Calculations on Ta3Ir6Cu2Au (Immm, No. 71) with DFT (r2SCAN) yield a mean atomic volume of 14.8 Å^3/atom.
Calculations on Rb2NaAuO (P4/mmm, No. 123) with SevenNet-l3i5+D3(BJ) (machine-learned potential) yield a mean atomic volume of 28.1 Å^3/atom.
Calculations on SrIrFeB2 (I-4m2) with DFT (r2SCAN) yield a mean atomic volume of 15.4 Å^3/atom.
Calculations on Nb3Cr (P4/mmm, No. 123) with DFT (PBEsol) yield a mean atomic volume of 15.9 Å^3/atom.
With HISS, we obtain for K3Bi3Te2SSe3 (Cm) a mean atomic volume of 32.0 Å^3/atom.
With DFT (r2SCAN), we obtain for RuWO4 (I4_1md, No. 109) a mean atomic volume of 10.9 Å^3/atom.
Calculations on ZrRuSe (F-43m, No. 216) with PET-OMat-S (machine-learned potential) yield a mean atomic volume of 18.9 Å^3/atom.
Calculations on TaNbPt2Pd8 (C2/m) with SG4 yield a mean atomic volume of 14.9 Å^3/atom.
With hybrid DFT (HSE06), we obtain for Zr2GaSb3 (P-4m2) a mean atomic volume of 22.2 Å^3/atom.
Calculations on InBiTa2O8 (P-1, No. 2) with DFT (PBEsol) yield a mean atomic volume of 12.7 Å^3/atom.
Calculations on TiRhCoNi (Pmmm, No. 47) with DFT (PBEsol) yield a mean atomic volume of 12.1 Å^3/atom.
Calculations on LaAu2AgAl2 (P-3m1, No. 164) with SevenNet-l3i5 (machine-learned potential) yield a mean atomic volume of 20.8 Å^3/atom.
With DFT (PBEsol), we obtain for CdSiN2 (I-42d, No. 122) (4 GPa) a mean atomic volume of 11.5 Å^3/atom.
With r²SCAN+rVV10+SOC, we obtain for LaIr2B2N (I4/mmm, No. 139) (+0.8% uniaxial strain parallel to [001]) a mean atomic volume of 12.7 Å^3/atom.
Calculations on wurtzite CdO (P63mc) (-1% uniaxial strain along [1-100]) with DFT (PBEsol) yield a mean atomic volume of 16.1 Å^3/atom. When unstrained CdO (Fm-3m) is measured, the volume is 12.95 Å³/atom (diffraction).
Calculations on CdAt2 (R-3m, No. 166) (1 GPa) with HSE06+D3 yield a mean atomic volume of 37.4 Å^3/atom.
With OFR2, we obtain for Au2In (Fd-3m, No. 227) a mean atomic volume of 19.9 Å^3/atom.
Calculations on Na2GeBrCl3 (Amm2) with hybrid DFT (HSE06) yield a mean atomic volume of 26.8 Å^3/atom.
Calculations on WNi3Zn2 (P4/mmm, No. 123) with optB88-vdW yield a mean atomic volume of 12.5 Å^3/atom.
Calculations on Ti6HfAl (P-6m2, No. 187) with MACE-MPA-0 (machine-learned potential) yield a mean atomic volume of 17.5 Å^3/atom.
With SevenNet-l3i5 (machine-learned potential), we obtain for Ti2Si (I4/mcm, No. 140) a mean atomic volume of 15.9 Å^3/atom.
Calculations on AuGaTe2 (P1) with vdW-DF-cx yield a mean atomic volume of 27.0 Å^3/atom.
With HSEsol, we obtain for HfRuCoZn (F-43m, No. 216) a mean atomic volume of 13.9 Å^3/atom.
With DFT (r2SCAN), we obtain for Ga3Sb2N (Cmc2_1, No. 36) a mean atomic volume of 21.3 Å^3/atom.
With r²SCAN+D3(BJ), we obtain for downeyite (selenium(IV) oxide) a mean atomic volume of 14.7 Å^3/atom. As measured, SeO2 (P42/mbc) has a volume of 14.65 Å³/atom (173 K, diffraction).
With DFT (r2SCAN), we obtain for 4H-germanium (-0.8% uniaxial strain parallel to [11-20]) a mean atomic volume of 22.7 Å^3/atom. Measurements on unstrained Ge (Fd-3m) find a volume of 22.64 Å³/atom (298 K, diffraction).
With DFT (PBEsol), we obtain for ordered Mg0.25Cd0.75S0.5Se0.5 (R-3m, No. 166) a mean atomic volume of 20.4 Å^3/atom.
With DFT (PBEsol), we obtain for CaLaSi2 (Pmc21) a mean atomic volume of 23.9 Å^3/atom.
Calculations on RbHg2InSe4 (I222, No. 23) with hybrid DFT (HSE06) yield a mean atomic volume of 33.8 Å^3/atom.
Calculations on GaAl2P3 (I-4m2) with DFT (PBEsol) yield a mean atomic volume of 20.3 Å^3/atom.
Calculations on In2Al2N3P (Cm, No. 8) with BEEF-vdW yield a mean atomic volume of 15.6 Å^3/atom.
With DFT-LDA, we obtain for TlGa4AlSb6 (P3m1, No. 156) a mean atomic volume of 29.2 Å^3/atom.